Simulation summary

| compound | symmetry | case | observed | theory | remark | result |
|---|---|---|---|---|---|---|
| Dy1 Lu1 O4 | Cm | - | - | DFT-HSE06 | - | maximum local spin moment 4.925 Bohr magnetons |
| CaMgVI6 | P312 | -1% biaxial strain in the (0001) plane | - | DFT (LDA) | - | maximum local spin moment 2.473 Bohr magnetons |
| Ag2 Fe1 S4 Sn1 | Fmm2 | - | - | PBEsol+SOC | - | maximum local spin moment 3.031 Bohr magnetons; largest single-atom μ_orb (magnitude) 0.030 Bohr magnetons |
| O | P4_2/mnm | at 4.5 GPa | - | HSE06+D3 | - | maximum local spin moment 0.830 Bohr magnetons |
| Ba2 Gd1 O6 Sb1 | Fm-3m | - | - | r²SCAN+SOC | - | maximum local spin moment 6.716 Bohr magnetons; largest single-atom μ_orb (magnitude) 0.004 Bohr magnetons |
| I4 Mg1 V1 | R-3m | +1.2% uniaxial strain along [11-20] | - | HSE06+D3(BJ) | - | maximum local spin moment 2.821 Bohr magnetons; strain-induced change in total energy 0.733 meV per atom; uniaxial stress σ (positive in tension) 0.620 GPa |
| Ag1 In1 Mn2 Te4 | I-42m | +1.5% biaxial strain in the (001) plane, other dimensions held | - | mBJ | - | maximum local spin moment 4.197 Bohr magnetons |
| CdI2-type VI2 | P-3m1 | - | - | HSE06+D3(BJ) | - | maximum local spin moment 2.696 Bohr magnetons |
| Cl6 Li1 Mn1 | C2/m | - | - | HISS | - | maximum local spin moment 3.403 Bohr magnetons |
| Nb1 Sc2 Si2 V1 | P-4m2 | - | - | WC | doubtful | maximum local spin moment 0.057 Bohr magnetons |
| Ir1 La6 O12 | R-3 | - | - | r²SCAN0 | - | maximum local spin moment 1.362 Bohr magnetons |
| Cu1 Ge3 Ni1 O8 | Cm | - | - | LDA+U+SOC | - | maximum local spin moment 1.776 Bohr magnetons; largest single-atom μ_orb (magnitude) 0.334 Bohr magnetons |
| Ba2LaRuO6 | R-3 | +0.75% biaxial strain in the (0001) plane | unstrained Ba2LaRuO6 (P-1): ordered moment 1.96 μB (powder, for Ru, neutron diffraction) | DFT-PBEsol | not the ground state | maximum local spin moment 1.668 Bohr magnetons; strain-induced change in total energy 1.010 meV per atom; ⟨σ∥⟩ (tension positive) 1.411 GPa |
| Mg1 Ni1 O2 | Pmmm | -4.5% uniaxial strain along [001] | - | PBEsol+U | - | maximum local spin moment 1.704 Bohr magnetons |
| F4 Fe1 | Cmmm | - | - | SCAN+rVV10 | not the ground state | maximum local spin moment 3.343 Bohr magnetons |
| Br1 Cl5 Fr2 Mn2 | Amm2 | - | - | SCAN+rVV10 | not the ground state | maximum local spin moment 4.517 Bohr magnetons |
| SrRuTeO6 | P312 | -2.4% uniaxial strain along [0001] | - | HSEsol | - | maximum local spin moment 1.561 Bohr magnetons |
| Br3 Cl1 V1 | Pmn2_1 | - | - | r²SCAN+D3(BJ) | - | maximum local spin moment 0.968 Bohr magnetons |
| cubic MnZrF6 | - | +1% biaxial strain in the (001) plane | - | DFT-HSE06 | - | maximum local spin moment 4.480 Bohr magnetons; strain-induced change in total energy 1.909 meV per atom; ⟨σ∥⟩ (tension positive) 1.681 GPa |
| F6 Fe1 In1 Sr1 | P3m1 | on the lattice of BaInFeF6 | - | DFT-HSE06 | - | maximum local spin moment 4.252 Bohr magnetons |
| VF2Cl2 | P2/c | - | - | LDA+U | - | maximum local spin moment 1.010 Bohr magnetons |
| Co1 F6 Pt1 | R-3 | +1.6% biaxial strain in the (10-10) plane, other dimensions held | - | DFT-PBEsol | - | maximum local spin moment 2.589 Bohr magnetons; strain-induced change in total energy 2.231 meV per atom; ⟨σ∥⟩ (tension positive) 1.757 GPa |
| Bi2CrAlO6 | R3 | on the lattice of Bi2CrGaO6 | - | AM05 | - | maximum local spin moment 2.751 Bohr magnetons |
| F6 Fe1 V1 | Fm-3m | - | - | PBEsol+SOC | not the ground state | maximum local spin moment 3.928 Bohr magnetons; largest single-atom μ_orb (magnitude) 0.136 Bohr magnetons |